Formula & Symmetry & Case & Functional & Remark & Result & experimental value \\
\hline
zinc-blende ScN & F-43m & $\mathrm{Mg_{Sc}}$ defect, 6.25% Mg-doped & DFT-PBEsol & - & calculated widest gap near the Fermi level 2.370 eV; calculated gap between filled and empty levels 0.000 eV & undoped ScN (rock salt, Fm-3m): band gap = 1.2 eV (ARPES) \\
GaAlN2 & P3m1 & neutral Ga interstitial, 36-atom cell & WC & - & calculated widest gap near the Fermi level 1.621 eV; calculated gap between filled and empty levels 0.000 eV & - \\
Al$_{3}$BN$_{4}$ & P-42m & $\mathrm{H_{i}}$[0] defect, biaxial ε$_{∥}$ = +2.4% on (001), 32 atoms/cell & DFT-PBEsol & doubtful: the moment doesn't fit the electron count, so bands are partly filled on this k-mesh & calculated widest gap near the Fermi level 1.870 eV; calculated gap between filled and empty levels 0.000 eV & - \\
LiC & Immm & - & PBE0 & - & calculated widest gap near the Fermi level 5.497 eV; calculated gap between filled and empty levels 5.497 eV & - \\
tetragonal GeO$_{2}$ & - & $\mathrm{Bi_{Ge}}$ defect, 1 of 8 replaced & DFT-HSE06 & doubtful & calculated widest gap near the Fermi level 1.312 eV; net spin moment of the cell 0.000 μB; largest spin moment on one atom 0.000 μB & undoped GeO2 (rutile, P42/mnm): band gap = 4.68 eV (10 K, optical absorption) \\
ordered AlP$_{0.25}$Sb$_{0.75}$ & Pmm2 & $\mathrm{Si_{P}}$ defect, +2% (001) epitaxial strain, dopant fraction 1/4 & DFT-PBE & - & calculated widest gap near the Fermi level 0.686 eV; calculated gap between filled and empty levels 0.000 eV & - \\
2H-WSe$_{2}$ & - & - & r2SCANh & - & calculated widest gap near the Fermi level 1.490 eV; calculated gap between filled and empty levels 1.490 eV & band gap = 1.2 eV (indirect) \\
Mg2Zn2SSe3 & P3m1 & Al substituting for Zn (next to 4 Se), 25% Al & DFT (LDA) & - & calculated widest gap near the Fermi level 0.852 eV; calculated gap between filled and empty levels 0.000 eV & - \\
Ga2AlAs3 & Cm & neutral O interstitial, 30-atom cell & HSE06@PBE & - & calculated widest gap near the Fermi level 1.928 eV; calculated gap between filled and empty levels 1.928 eV & - \\
ordered Mg$_{0.5}$Zn$_{0.5}$O & P3m1 & $\mathrm{Cu_{Zn}}$ defect (site 2 of 2), 1 of 8 replaced & PBE+U+D3 & - & calculated widest gap near the Fermi level 1.048 eV; calculated gap between filled and empty levels 0.000 eV & Mg0.5Zn0.5O (alloy, P63mc): band gap = 4.5 eV (film) \\
ordered Sn$_{0.125}$Si$_{0.375}$Ge$_{0.5}$ & Pmm2 & - & DFT-r2SCAN & - & calculated widest gap near the Fermi level 0.473 eV; calculated gap between filled and empty levels 0.473 eV & - \\
ordered Ge$_{0.25}$Si$_{0.75}$ & Pm & - & SCAN & - & calculated widest gap near the Fermi level 0.711 eV; calculated gap between filled and empty levels 0.711 eV & - \\
HgZnSeTe & P3m1 & $\mathrm{Vac_{Se}}$[0] defect, supercell size: 36 atoms & DFT-PBEsol & - & calculated widest gap near the Fermi level 0.355 eV; calculated gap between filled and empty levels 0.355 eV & - \\
InGa4Sb5 & Cm & neutral Sb vacancy (site 2 of 5), 30-atom cell & DFT-r2SCAN & - & calculated widest gap near the Fermi level 0.220 eV; calculated gap between filled and empty levels 0.000 eV & - \\
HfVO$_{4}$ & P2$_{1}$ & $\mathrm{Li_{i}}$[0] defect, supercell size: 24 atoms & r2SCAN+D3(BJ)-ATM & - & calculated widest gap near the Fermi level 1.134 eV; calculated gap between filled and empty levels 0.173 eV & - \\
InGa3Al2N6 & Cm & - & HSE06@PBE & - & calculated widest gap near the Fermi level 3.047 eV; calculated gap between filled and empty levels 3.047 eV & - \\
AgP$_{2}$BiS$_{6}$ & - & $\mathrm{Si_{P}}$ defect (site 1 of 2) in a sheet, 1 of 6 replaced & DFT-PBE & - & calculated widest gap near the Fermi level 1.679 eV; calculated gap between filled and empty levels 0.000 eV & - \\
MgTiO3 & C2/m & - & DFT-HSE06 & - & calculated widest gap near the Fermi level 4.493 eV; calculated gap between filled and empty levels 4.493 eV & MgTiO3 (geikielite, R-3): band gap = 3.7 eV \\
In$_{2}$Ga$_{6}$Te$_{2}$SbSe$_{5}$ & Pm & near pair & r2SCAN+D4 & - & calculated widest gap near the Fermi level 0.240 eV; calculated gap between filled and empty levels 0.000 eV & - \\
ordered GaP$_{0.4}$As$_{0.6}$ & Cm & $\mathrm{As_{P}}$[0] defect, supercell size: 30 atoms & DFT-PBEsol & doubtful & calculated widest gap near the Fermi level 0.879 eV & undoped GaP0.4As0.6 (alloy, F-43m): band gap = 1.91 eV (300 K) \\
Ga4Te3S & P3m1 & - & PBE+D3(BJ) & - & calculated widest gap near the Fermi level 0.464 eV; calculated gap between filled and empty levels 0.464 eV & - \\
HfZrTi$_{2}$O$_{8}$ & P2 & $\mathrm{Zr_{Ti}}$[0] defect (site 2 of 2), supercell size: 24 atoms & DFT-PBEsol & - & calculated widest gap near the Fermi level 3.053 eV; calculated gap between filled and empty levels 3.053 eV & - \\
InGa$_{5}$P$_{3}$As$_{3}$ & Pm & - & DFT-PBEsol & - & calculated widest gap near the Fermi level 0.608 eV; calculated gap between filled and empty levels 0.608 eV & - \\
NbVMoO$_{8}$ & Cm & - & DFT-PBEsol & - & calculated widest gap near the Fermi level 0.999 eV; calculated gap between filled and empty levels 0.999 eV & - \\
InGa$_{4}$AlN$_{6}$ & Cm & $\mathrm{O_{N}}$ defect (site 3 of 4), 1 of 18 replaced & DFT-r2SCAN & - & calculated widest gap near the Fermi level 1.851 eV; calculated gap between filled and empty levels 0.000 eV & - \\
Ge4Si & I-4m2 & - & DFT (LDA) & - & calculated widest gap near the Fermi level 0.345 eV; calculated gap between filled and empty levels 0.345 eV & Ge0.8Si0.2 (diamond, random alloy, Fd-3m): band gap = 0.85 eV (300 K) \\
ordered Sc$_{0.5}$In$_{0.5}$N & P2/m & - & DFT (LDA) & - & calculated widest gap near the Fermi level 1.442 eV; calculated gap between filled and empty levels 1.442 eV & - \\
ordered W$_{0.75}$Mo$_{0.25}$S$_{2}$ & Pmm2 & $\mathrm{Vac_{S}}$[0] defect (site 4 of 4), supercell size: 24 atoms & PBE+D3(BJ) & - & calculated widest gap near the Fermi level 0.427 eV; calculated gap between filled and empty levels 0.427 eV & W0.75Mo0.25S2 (alloy, P63/mmc): optical gap = 1.9 eV (1 layer, reflectance contrast at room temperature) \\
BiAuO$_{3}$ & Ama2 & $\mathrm{N_{O}}$ defect (1-fold site), 16.7% N-doped & DFT-PBEsol & - & calculated widest gap near the Fermi level 0.433 eV; calculated gap between filled and empty levels 0.000 eV & - \\
SnGeSiN$_{4}$ & P2$_{1}$/m & $\mathrm{Vac_{Ge}}$[0] defect, supercell size: 28 atoms & DFT-r2SCAN & - & calculated widest gap near the Fermi level 0.831 eV; calculated gap between filled and empty levels 0.000 eV & - \\
ordered MnS$_{0.5}$Se$_{0.5}$ & R-3m & $\mathrm{I_{Se}}$ defect, 1 of 7 replaced & DFT-PBEsol & - & calculated widest gap near the Fermi level 0.416 eV; calculated gap between filled and empty levels 0.000 eV & - \\
SnPbSTe & R3m & $\mathrm{Cl_{Te}}$ defect, 7.69% Cl-doped & DFT-PBE & - & calculated widest gap near the Fermi level 0.256 eV; calculated gap between filled and empty levels 0.000 eV & - \\